Simulation summary

r2SCAN+rVV10 predicts that a neutral cadmium-site vacancy in cubic CdCl3Cs in Pm-3m, no. 221 (supercell size: 40 atoms) (remark: doubtful: the moment doesn't fit the electron count, so bands are partly filled on this k-mesh) has a calculated widest gap near the Fermi level of 3.037 eV and a calculated gap between filled and empty levels of 0.000 eV. Experiment gives undoped CdCl3Cs (P63/mmc) an optical gap of 4.75 eV (optical absorption). mBEEF gives monoclinic As2Fe3P2RuY2 in C2, no. 5 (remark: doubtful: it includes the strain energy of another functional's geometry) an energy of mixing from YRu2AsP and YFe2AsP in the I4mm structure of 14.09 meV/atom. PBEsol gives a neutral Si vacancy (6-fold site) in Pt2PdSi4 in R-3m (28-atom cell, from the pure elements) a formation energy of 1.37 eV. BEEF-vdW predicts that a rhenium substitutional on manganese in tetragonal AlAu5Mn in P4/mmm, no. 123 (substitution level 1/4) has a density of states within about 0.4 eV of the Fermi level of 0.436 states/eV per atom, a spin polarisation near the Fermi level of -1.12 % and a largest spin moment on one atom of 4.196 μB. r2SCAN+rVV10 predicts that a neutral bromine-site vacancy (3-fold site) in monoclinic Br2ClSc2 in C2/m, no. 12 (30-atom supercell, elemental reference states) has a formation energy of 4.11 eV. r2SCAN gives a palladium substitutional on gold in tetragonal Ag3AuBa2Sn4 in P-4m2, no. 115 (substitution level 1/4) (remark: doubtful) a substitution energy of -0.29 eV. PBEsol+DMFT predicts that a cobalt substitutional on gallium in TlSe-type GaInTe2 in I4/mcm, no. 140 (substitution level 1/8) has a largest lasting moment of a d shell in the paramagnet of 2.839 μB and a largest instantaneous moment of a d shell of 2.893 μB. PBEsol predicts that a (001) film of BiAlO3 (about 10 Å thick (on the ordered crystal's own axes), with La for the outermost Bi) has a mean distance to the nearest neighbour of 1.850 Å, a height between the outermost atoms of 8.216 Å and a distance from a replaced site to the nearest atom of the rest of the film of 2.184 Å.